Crystal, Space group, Functional, Volume [Å³ per atom], observed
AgNiF3, "P-31m, No. 162", r²SCAN+U, 14.1, -
KHg2Cl3, "P4/nmm, No. 129", r²SCAN+rVV10, 27.0, -
LiCu2VO4, "Pmn2_1, No. 31", DFT (r2SCAN), 11.1, -
Cs2AgPtCl6, "P4/mmm, No. 123", r²SCAN+rVV10, 26.7, -
CsInI2, P4/nmm, hybrid DFT (HSE06), 58.9, -
LiPt2, "P6_3/mmc, No. 194", DFT (r2SCAN), 16.7, LiPt2 (Fd-3m): volume = 18.29 Å³/atom (diffraction)
KOsBr5, "Cmmm, No. 65", DFT (r2SCAN), 38.0, -
K2Ni3O4, "R-3m, No. 166", DFT (r2SCAN), 14.6, -
K3Ag3F13, "P1, No. 1", r²SCAN+rVV10, 15.5, -
palladium trichloride (PdCl3), "C2, No. 5", r²SCAN+rVV10, 23.0, -
VCoB2, "Pnma, No. 62", DFT (r2SCAN), 8.5, -
zinc hexafluorozirconate (ZnZrF6), "R-3, No. 148", r²SCAN+U, 14.7, -